First-principles data

With PET-OMAD-S (machine-learned potential), we obtain for an atomically thin sheet of ordered WS₁.₅Se₀.₅ (-2% biaxial strain in its plane) a strain-induced change in total energy of 13.46 meV per atom and an avg. in-plane σ2D (tension > 0) of -3.803 N/m. With MACE-MPA-0 (machine-learned potential), we obtain for A-type Lu2O3 (space group P-3m1) a shear modulus (VRH average) of 55.12 GPa, a polycrystalline Young's modulus (Hill) of 148.8 GPa, an elastic constant C11 of 283.4 GPa, an elastic constant C12 of 157.4 GPa, an elastic constant C13 of 107.5 GPa and an elastic constant C33 of 210.5 GPa. When Lu2O3 (Ia-3) is measured, the Young's modulus is 178 GPa (ceramic). When Lu2O3 (Mn2O3 type, Ia-3) is measured, the shear modulus is 69.31 GPa (polycrystal, 293 K, 96% dense, resonance). With DFT (PBEsol), we obtain for ordered RuGe₀.₂₅Si₀.₇₅ (space group No. 146) (+1.5% biaxial strain in the (0001) plane) a strain-induced change in total energy of 7.903 meV per atom and an avg. in-plane stress (+ = tension) of 6.253 GPa. With DFT-LDA, we obtain for Pb2NbTiO6 (space group Pmm2) a mean density of states in a window of roughly ±0.2 eV centred on EF of 0.244 states/eV per atom. With DFT (PBEsol), we obtain for Ga₄NiZn (space group No. 12) (-0.75% biaxial strain in the (001) plane) a volume of 16.1 A^3/atom. With HSEsol, we obtain for stannite-type CoCu₂S₄Si (+1.6% biaxial strain in the (001) plane) a largest local magnetic moment (spin contribution) of 2.526 Bohr magnetons. Calculations on a sheet of WMoSSe3 with DFT (PBEsol) yield a calculated band-gap energy of 1.56 eV. Calculations on hexagonal diamond Sn with DFT (PBE) (remark: without LO-TO splitting) yield a highest optical phonon frequency at Γ of 180 cm^-1. As measured, Sn (β-Sn, I41/amd) has a highest zone-centre phonon of 132.5 cm⁻¹ (Γ5 mode, neutron scattering). With PBE0, we obtain for BaS₂ (space group No. 65) a calculated band-gap energy of 2.65 eV. Measurements on BaS2 (C2/c) find a band gap of 2.72 eV (nanostructure, diffuse reflectance). Calculations on Al₂Ni (space group No. 71) with DFT (PBEsol) yield a volume of 13.2 A^3/atom. Calculations on BiO₃Ru (space group No. 160) with MACE-MPA-0 (machine-learned potential) yield a volume of 13.5 A^3/atom. Calculations on C₃NZr₄ (space group No. 166) (-0.75% biaxial strain in the (0001) plane) with WC yield a mean density of states in a window of roughly ±0.2 eV centred on EF of 0.176 states/eV per atom.